{"compound": "AlLaSe₂", "space_group": "Cm", "system": "at a pressure of 1.5 GPa", "method": "HSE", "lattice constant a [Å]": 8.333, "lattice constant b [Å]": 8.390, "lattice constant c [Å]": 5.905, "density [g/cm³]": 5.572, "mean distance to the nearest neighbour [Å]": 2.615, "shortest distance from Al to its first shell of neighbours [Å]": 2.419}
{"compound": "W₅Ta₂", "space_group": "C2/m", "system": "(001) biaxial strain, ε = +2%", "method": "EAM (force field)", "energy relative to the unstrained cell [meV/atom]": 17.94, "mean in-plane stress, positive in tension [GPa]": 8.566}
{"compound": "Fe₂Mn", "space_group": "Cmcm", "method": "MACE-MPA-0 (machine-learned potential)", "bulk modulus [GPa]": 212}
{"compound": "C₈H₉FN₂O₃", "space_group": "P1̄", "method": "HSE06+D3", "density [g/cm³]": 1.612, "mean distance to the nearest neighbour [Å]": 1.128, "lattice constant a [Å]": 7.310, "lattice constant b [Å]": 7.829, "lattice constant c [Å]": 8.177, "mean distance from the F site to its first shell of neighbours [Å]": 1.342}
{"compound": "ZrTe₅", "space_group": "Cmcm", "system": "(001) biaxial strain, ε = -1%", "method": "r2SCAN+D3(BJ)", "lattice constant a [Å]": 3.976, "lattice constant b [Å]": 14.60, "lattice constant c [Å]": 13.73, "density [g/cm³]": 6.080, "mean distance to the nearest neighbour [Å]": 2.880, "shortest distance from Te to its first shell of neighbours [Å]": 2.760, "expt.": "ZrTe5 (Cmcm): a = 3.987, b = 14.53, c = 13.724 Å (on the paper's own axes); unstrained ZrTe5 (Cmcm): density 6.079 g/cm³ (298 K, pycnometry)"}
{"compound": "2H-CdI2", "space_group": "P-3m1", "method": "rev-vdW-DF2", "calculated smallest direct gap [eV]": 2.347, "expt.": "CdI2 (P63mc): smallest direct gap 3.8 eV (at an unstated temperature, by optical reflectivity, on a single crystal)"}
{"compound": "ZnMg₃CsSbAs₂", "space_group": "Pmm2", "method": "HSE", "calculated smallest direct gap [eV]": 1.354, "hole mass (harmonic mean over directions) [m_e]": 0.355}
{"compound": "Sb₄TeSe₃I₄", "space_group": "P3m1", "method": "PET-OMAD-S+D3(BJ) (machine-learned potential)", "bulk modulus [GPa]": 30}
{"compound": "CrGa₂TeO₈", "space_group": "Cmmm", "system": "(001) biaxial strain, ε = +1.2%", "method": "PBEsol+DMFT", "largest lasting moment of a d shell in the paramagnet [μB]": 2.039, "largest instantaneous moment of a d shell [μB]": 2.371}
{"compound": "SnO₂", "space_group": "Ama2", "method": "r²SCAN", "mean electron effective mass [electron masses]": 0.49, "expt.": "SnO2 (P42/mnm): electron mass 0.3 m_e (density-of-states)"}
{"compound": "CdGeAs2", "space_group": "Amm2", "method": "r²SCAN", "volume [Å³ per atom]": 26}
{"compound": "Zn₃NiLa₂", "space_group": "Pmm2", "method": "r²SCAN", "density of states within about 0.2 eV of the Fermi level [states/eV per atom]": 0.796}
{"compound": "Cu6Ge", "space_group": "R-3m", "method": "GFN1-xTB (tight binding)", "volume [Å³ per atom]": 15}
{"compound": "C₁₄H₁₄N₄O₆", "space_group": "P1̄", "system": "uniaxial strain ∥ [010]: -1.2%", "method": "RS-DDH", "calculated smallest direct gap [eV]": 5.232}
{"compound": "MoWNbSe₆", "space_group": "Cm", "system": "at a pressure of 3 GPa", "method": "rev-vdW-DF2", "density of states within about 0.2 eV of the Fermi level [states/eV per atom]": 0.399}
{"compound": "Mo4IrRhCu2", "space_group": "P4/mmm", "method": "PET-OMat-S (machine-learned potential)", "shear modulus (Hill average) [GPa]": 85.58, "Young's modulus (Hill average) [GPa]": 228.6, "elastic constant C11 [GPa]": 287.1, "elastic constant C12 [GPa]": 238.2, "elastic constant C13 [GPa]": 176.5, "elastic constant C33 [GPa]": 328.1}
{"compound": "V₂MgB₆", "space_group": "P6/mmm", "method": "DFT-LDA", "density of states within about 0.2 eV of the Fermi level [states/eV per atom]": 0.250}
{"compound": "HfIrSb", "space_group": "P-42m", "method": "GGA-PBEsol", "formation energy [eV per atom]": -0.6}
{"compound": "CrCa₂O₄", "space_group": "I4/mmm", "system": "[110], [001] shear strain component = +1.5%", "method": "optPBE-vdW", "net magnetic moment [μB per atom]": 0.3}
{"compound": "ZnHgMg₃S₅", "space_group": "R3m", "system": "under biaxial strain of +1.5% in the (112̄0) plane, other dimensions fixed", "method": "HSE", "mean distance to the nearest neighbour [Å]": 2.454, "shortest distance from Mg to its first shell of neighbours [Å]": 2.462, "longest distance from Mg to its first shell of neighbours [Å]": 2.483}
{"compound": "MnCdS₂", "space_group": "Cm", "system": "(100) biaxial strain, ε = -1%", "method": "GGA-PBEsol", "longest distance from Cd to its first shell of neighbours [Å]": 2.515, "strain normal to the (100) plane [%]": 0.995}
{"compound": "Kr", "space_group": "Fm3̄m", "method": "rVV10", "mean electron effective mass [electron masses]": 0.43, "expt.": "Kr (solid, Fm-3m): electron mass 0.5 m_e (from Wannier series of methyl iodide impurity, impurity absorption spectra)"}
{"compound": "ErSeI", "space_group": "Pmmn", "system": "under biaxial strain of +1% in the (001) plane, other dimensions fixed", "method": "rVV10+SOC", "remark": "not the ground state", "density of states within about 0.2 eV of the Fermi level [states/eV per atom]": 1.129, "largest spin moment on one atom [μB]": 2.539, "largest orbital moment on one atom, in size [μB]": 1.849}
{"compound": "SrBaSe₂O₈", "space_group": "P3̄m1", "method": "GGA-PBEsol", "remark": "doubtful", "hole mass (harmonic mean over directions) [m_e]": 2.874}
{"compound": "RbKPb2Sb2", "space_group": "P3m1", "method": "MGGAC", "mean electron effective mass [electron masses]": 0.19}
{"compound": "BiPd₄InSb₂", "space_group": "Cm", "system": "ordered Imm2 structure", "method": "BEEF-vdW", "density of states within about 0.4 eV of the Fermi level [states/eV per atom]": 0.467}
{"compound": "Al₆Zr", "space_group": "Fm3̄m", "method": "DFT-LDA", "formation energy [eV per atom]": -0.2}
{"compound": "SnS2", "space_group": "Fd-3m", "system": "at 2 GPa", "method": "GGA-PBEsol", "mean electron effective mass [electron masses]": 0.36}
{"compound": "C₈H₆O₄S₂W", "space_group": "P1̄", "method": "HSE06+D3", "mean electron effective mass [electron masses]": 3.08}
{"compound": "Mo₄SSe₃Te₄", "space_group": "Cm", "system": "at a pressure of 2 GPa", "method": "r2SCAN+rVV10", "longest distance from S to its first shell of neighbours [Å]": 2.427, "change in volume [%]": -4.418}
{"compound": "Ni2AgRu4", "space_group": "Imm2", "method": "DFT-LDA", "density of states within about 0.2 eV of the Fermi level [states/eV per atom]": 0.986}
{"compound": "PbSiGe₂", "space_group": "Amm2", "method": "OFR2", "density of states within about 0.2 eV of the Fermi level [states/eV per atom]": 0.073}